## manganese(IV) carbonate (space group P2<sub>1</sub>/c, #14)
r2SCAN+U results
atomic volume: 10.1 Å3/atom
measured: Mn(CO3)2 (C2/c): volume = 14.68 Å³/atom (diffraction)